Simulation summary

When ZnCa3O4 (space group P4/mmm, tetragonal) is calculated with r2SCANh, the formation energy is -2.74 eV per atom.
We ran DFT-r2SCAN on Ti2Gd2O7 (space group Fd-3m, cubic) and found that its formation energy is -3.59 eV per atom. As measured, it has a formation enthalpy of -3823 kJ/mol, or -3.602 eV/atom (high-temperature oxide melt solution calorimetry).
When Sc2Si3 (space group Fdd2, orthorhombic) is calculated with DFT-r2SCAN, the formation energy is -0.60 eV per atom.
We ran DFT-r2SCAN on TaMgN2 (space group I41/amd, tetragonal) and found that its formation energy is -1.29 eV per atom.
We ran DFT-r2SCAN on CoLuO3 perovskite (space group Pnma, orthorhombic) and found that its formation energy is -2.59 eV per atom.
When Sc5BSe4 (space group R-3m, rhombohedral) is calculated with r2SCAN+rVV10, the formation energy is -1.55 eV per atom.
We ran DFT-r2SCAN on ZnBi4O9 (space group P2/c, monoclinic) and found that its formation energy is -1.11 eV per atom.
When lithium niobite (NbLiO2) is calculated with r2SCANh, the formation energy is -2.63 eV per atom.
We ran DFT-HSE06 on ordered Mg0.5Cd0.5O (space group R-3m, rhombohedral) and found that its formation energy is -1.86 eV per atom.
We ran r2SCANh on tetragonal double perovskite GaSr2SbO6 and found that its formation energy is -2.48 eV per atom.
When ordered GaSb0.75P0.25 (space group P-43m, cubic) is calculated with r2SCAN+rVV10, the formation energy is -0.23 eV per atom.
We ran r2SCAN+U on Ba3SrMo4O16 (space group P1) and found that its formation energy is -2.66 eV per atom.
When Cu2Hf (space group P6/mmm, hexagonal) is calculated with DFT-r2SCAN, the formation energy is -0.14 eV per atom.
We ran r2SCAN+rVV10 on Sn2HgAs2 (space group R-3m, rhombohedral) and found that its formation energy is 0.02 eV per atom.
When CaTa2O6 (space group Pbcn) is calculated with DFT-HSE06, the formation energy is -3.10 eV per atom.
We ran r2SCAN+rVV10 on Sr3Ge2P4 (space group P21/c, monoclinic) and found that its formation energy is -0.96 eV per atom.